## AlAs3Ga2(10-10) surface (P31m), 6.0 Å thick layer
GAM results
remark: doubtful: it includes the strain energy of another functional's geometry
surface energy: 0.52 J/m2

## S6Se2VW3 (Imm2), P substituting for S (P_S) (next to 3 W), 1/12 substitution
DFT-LDA results
remark: doubtful: it includes the strain energy of another functional's geometry
substitution energy: 2.13 eV

## Au6Bi5In (R32)
hybrid DFT (HSE06) results
remark: doubtful
energy of mixing from AuBi and AuIn in the P63/mmc structure: 7.429 meV/atom

## AsBr2Ca3Cl (P4/mmm), neutral As on the Cl site (AsCl), 28-site supercell
DFT (r2SCAN) results
net spin moment of the cell: 1.997 μB

## Al2Mn(010) surface (Fddd), 9.8 Å thick layer
DFT (PBEsol) results
work function: 4.75 eV

## AsRuSb (P21/c)
MACE-MPA-0 (machine-learned potential) results
lowest optical phonon at the zone centre (negative if imaginary): 72.45 cm⁻¹

## AgAl6NiRu2 (C2), Hg substituting for Al (HgAl) (site 4 of 6), 1/18 substitution
DFT (r2SCAN) results
lattice constant a: 4.461 Å
lattice constant b: 14.20 Å
lattice constant c: 4.451 Å
mean distance from the doped site to its 14 nearest neighbours: 2.894 Å
change in volume per atom: 1.931 %

## BSe, C substituting for B in a sheet, 1 in 32
DFT (r2SCAN) results
lattice constant a: 3.264 Å
height between the outermost atoms: 3.527 Å
mean distance from the doped site to its nearest neighbour: 1.591 Å
change in area per atom: 0.123 %

## MgNiIn (Pnma), (010) surface, 6.4 Å film
hybrid DFT (HSE06) results
calculated band gap: 0.00 eV

## Ga2Mg3N8P2Zn (P1)
DFT (r2SCAN) results
bulk modulus: 177 GPa

## antimony oxysulfide (Cmc21)
hybrid DFT (HSE06) results
calculated band gap: 1.02 eV

## MoNTa(101) surface (P4/nmm), 8.6 Å thick layer
r²SCAN+SOC results
remark: doubtful: it includes the strain energy of another functional's geometry
surface energy: 3.42 J/m2

## Ag5Mg4Zn(110) surface (P4/mmm), 4.6 Å thick layer
DFT (PBEsol) results
surface energy: 0.93 J/m2

## PdRhYZn(110) surface (F-43m), 6.8 Å thick layer
optB86b-vdW results
calculated band gap: 0.00 eV

## La2Mg2NSb2(100) surface (I4/mmm), 9.1 Å thick layer
DFT-LDA results
work function: 3.50 eV

## barium zinc oxysulfide (Pca21), neutral vacant Ba site (VBa), 32-site supercell
r²SCAN+D4 results
calculated widest gap near the Fermi level: 1.782 eV
expt.: undoped BaZnOS (Cmcm): band gap = 3.9 eV (powder, diffuse reflectance)

## Al2As6Ga3In (P1), Hg substituting for In (HgIn), 1/4 substitution
DFT (r2SCAN) results
lattice constant a: 4.042 Å
lattice constant b: 7.041 Å
lattice constant c: 10.77 Å
mean distance from the doped site to its 4 nearest neighbours: 2.588 Å
change in volume per atom: -0.157 %

## CrS8Sb3 (R-3m)
TM results
density of states within about 0.4 eV of the Fermi level: 0.312 states/eV per atom
spin polarisation near the Fermi level: -8.34 %
largest spin moment on one atom: 2.433 μB

## B11 AgTi(101) surface (P4/nmm), 10.8 Å thick layer
rMS-RPBEl results
remark: doubtful: it includes the strain energy of another functional's geometry
surface energy: 1.71 J/m2

## MgSc2Sn2 (P4/mbm), neutral vacant Mg site (VMg), 30-atom supercell, elemental reference states
hybrid DFT (HSE06) results
remark: doubtful: it includes the strain energy of another functional's geometry
formation energy: 1.43 eV

## Cs2Au2I5Br (Fmm2)
PET-MAD-S 1.6 (machine-learned potential) results
energy of mixing from CsAuBr3 and CsAuI3 in the I4/mmm structure: -1.374 meV/atom

## CdSe (P42/mnm), (001) surface, 8.6 Å film
hybrid DFT (HSE06) results
mean distance to the nearest neighbour: 2.571 Å
distance between the film's outermost nuclei: 6.913 Å
shortest distance between two atoms: 2.557 Å

## La2Se3 (P21/m), (010) surface, 10.6 Å film
HISS results
calculated smallest direct gap: 2.356 eV
expt.: bulk La2Se3 (I-43d): band gap = 2.3 eV

## As6Ca3Hf2Y(010) surface (C2/m), 5.9 Å thick layer
r²SCAN+SOC results
density of states within about 0.2 eV of the Fermi level: 0.434 states/eV per atom